Calculations on SrMn2Bi2 (space group P-3m1) with r2SCAN (remark: not the ground state) yield a volume per atom of 31 Å^3/atom.

With HSE06, we obtain for MnGaAl2 (space group I4/mmm) (remark: doubtful) a G_VRH of 48.82 GPa, a Young's modulus (Voigt–Reuss–Hill average) of 118.8 GPa, an elastic modulus C11 of 138.6 GPa, an elastic modulus C12 of 49.00 GPa, an elastic modulus C13 of 24.66 GPa and an elastic modulus C33 of 154.9 GPa.

Calculations on Y3PdGa2 (space group P4/mmm) with HSE06 yield an E_form of -0.8 eV/atom.

With DD-r2SCANH, we obtain for AgBTe2 (space group I-42d) a calculated band gap of 2.0 eV.

Calculations on Tl2LiIrCl6 (space group I4/m) with HSE06 (remark: without LO-TO splitting) yield a highest Γ-point phonon frequency of 331 1/cm.

Calculations on Ti3Cu4 (space group I4/mmm) ((001) plane strained biaxially by -2%) with r2SCAN yield a lattice strain Δd/d0 of the (001) planes of 2.328 %.

With AFQMC, we obtain for SrLiAs (space group P-6m2) a cohesive energy of 3.154 eV/atom.

With r2SCAN, we obtain for LaScO3 (space group P63/mmc) a lowest Γ-point phonon frequency excluding acoustic modes (imaginary reported as negative) of 78.83 1/cm, an average electronic part of the relative permittivity of 4.113, a directionally averaged long-wavelength refractive index of 2.028 and a birefringence Δn (ne − no) of 0.036. Experiment gives LaScO3 (Pnma) a refractive index of 2.11 (film, ellipsometry at 400 nm).

Calculations on BiSbSeTe2 (space group P2/m) (uniaxial strain ε = -0.75% along [010]) with r2SCAN+D3(BJ) yield a lowest Γ-point phonon frequency excluding acoustic modes (imaginary reported as negative) of 40.16 1/cm.

With optB88-vdW, we obtain for Sc2HfPd (space group P4/mmm) an E_form of -0.4 eV/atom.

Calculations on AgCuSn2 (space group P4/mmm) with PET-OMat-S (machine-learned potential) yield a lowest Γ-point phonon frequency excluding acoustic modes (imaginary reported as negative) of 26.76 1/cm.

Calculations on Hf3N2 (space group R3m) with HSE06 yield a DOS within ~0.2 eV of EF of 0.370 states/eV per atom.